formula & space group & system & theory & remark & result & expt. \\
\hline
Y2In3GaN6 & Cm & - & r2SCAN meta-GGA & - & atomic volume 15.7 Å³ per atom & - \\
ordered Sn$_{0.125}$Ge$_{0.875}$ & Cm & at 2 GPa & DFT (PBE) & - & d$_{max}$ from Sn to its first coordination shell 2.639 angstrom; volume change -3.276 % & - \\
TeMoO$_6$ & P4/mmm & - & PET-MAD-S 1.6 (machine-learned potential) & without LO-TO splitting & highest phonon wavenumber at q = 0 (without LO–TO splitting) 922 cm⁻¹ & - \\
B2 RhY & - & - & revPBE & - & atomic volume 20.6 Å³ per atom & volume = 19.77 Å³/atom (diffraction) \\